Computed values

compound; symmetry; theory; average volume per atom [Å³ per atom]; observed
fluorite cadmium fluoride; Fm-3m; PET-OMAD-S (machine-learned potential); 13; volume 13.03 Å³/atom (diffraction)